Simulation summary

When a neutral Bi vacancy (V_Bi) in a sheet of BiSeBr (36-atom cell) is calculated with HSE12s (remark: doubtful), the valence band maximum below the vacuum level is 7.2 eV. We ran LDA on trigonal SrCsSbBr₆(112̄0) (P312, #149) (11.4 Å film) (remark: doubtful: the cells may differ in a second way, such as a distortion that only some of them made, so their differences needn't come from the stated change) and found that its valence band maximum below the vacuum level is 6.4 eV. We ran N12-SX on a (100) film of BaCuSF (about 8 Å thick, with Br for the outermost F) and found that its valence band maximum below the vacuum level is 5.3 eV. We ran HSE12s on tetragonal ScLiF₄(0 0 1) (I4₁/a, #88) (10.0 Å film) and found that its valence band maximum below the vacuum level is 11.4 eV. We ran HSE06 on monoclinic Zn₂MgTe₃(0 1 0) (Cc, #9) (6.6 Å film) and found that its valence band maximum below the vacuum level is 5.8 eV. We ran MS-PBEl on neutral antisite S on the Se sublattice (S_Se) in a sheet of Sn₃S₄Se₂ (36-atom cell) (remark: doubtful) and found that its valence band maximum below the vacuum level is 6.4 eV. When trigonal InB₃N₄(112̄0) (P3m1, #156) (6.9 Å film) is calculated with HSE06, the valence band maximum below the vacuum level is 5.3 eV. We ran PBEsol on the (10-11) surface of Rb2HfCl6 (R-3) (11.6 Å film) and found that its valence band maximum below the vacuum level is 6.9 eV. When a sheet of AlPSiS is calculated with r²SCAN (remark: doubtful), the valence band maximum below the vacuum level is 6.5 eV. We ran HSE06 on orthorhombic TlRb₂Br₃(0 0 1) (Immm, #71) (14.3 Å film) and found that its valence band maximum below the vacuum level is 5.5 eV. When the (110) surface of CsK2Sb (Fm-3m) (6.0 Å film) is calculated with SCAN+rVV10, the valence band maximum below the vacuum level is 2.1 eV. Experimentally, CsK2Sb (Fm-3m) has an ionisation energy of 1.93 eV (film, photoemission spectral response). We ran TASK on the (111) surface of Rb2ReI6 (Fm-3m) (19.4 Å film) (remark: not the ground state) and found that its valence band maximum below the vacuum level is 5.8 eV. When cubic BaPo(1 1 0) (Fm3̄m, #225) (12.5 Å film) is calculated with SCAN+rVV10, the valence band maximum below the vacuum level is 3.9 eV. When orthorhombic BiInTe(0 1 0) (Pnma, #62) (6.7 Å film) is calculated with HSE06, the valence band maximum below the vacuum level is 4.6 eV. We ran HSE06 on orthorhombic GdSi(0 1 0) (Pnma, #62) (3.8 Å film) and found that its valence band maximum below the vacuum level is 3.0 eV. We ran r²SCAN on Cl-site Br (Br_Cl) in a sheet of CoO₈Cl₂ (1 in 6) and found that its valence band maximum below the vacuum level is 7.7 eV. We ran HSE06 on tetragonal TaTiScO₆(1 0 0) (P4₂nm, #102) (9.4 Å film) and found that its valence band maximum below the vacuum level is 8.8 eV. When trigonal Ac₂S₂Te(112̄0) (P3̄m1, #164) (4.8 Å film) is calculated with r2SCAN+D4, the valence band maximum below the vacuum level is 4.8 eV. When hexagonal PbS(112̄0) (P6₃/mmc, #194) (8.1 Å film) is calculated with HSE06, the valence band maximum below the vacuum level is 4.8 eV. Experiment gives PbS (Fm-3m) an ionisation energy of 5 eV (photoemission threshold). When triclinic InSb₂Se(1 0 0) (P1̄, #2) (8.0 Å film) is calculated with PBEsol, the valence band maximum below the vacuum level is 4.9 eV. When monoclinic AuLaO₃(1 0 0) (P2₁/m, #11) (11.4 Å film) is calculated with HSEsol, the valence band maximum below the vacuum level is 5.2 eV. When a (010) film of CaInBr3 (about 14 Å thick, with Ag for the outermost In) is calculated with PBEsol, the valence band maximum below the vacuum level is 6.1 eV. When a sheet of In2SSe2 is calculated with PBEsol, the valence band maximum below the vacuum level is 6.1 eV. We ran r2SCAN+rVV10 on monoclinic ScSe₂(0 0 1) (C2/m, #12) (5.2 Å film) and found that its valence band maximum below the vacuum level is 5.5 eV.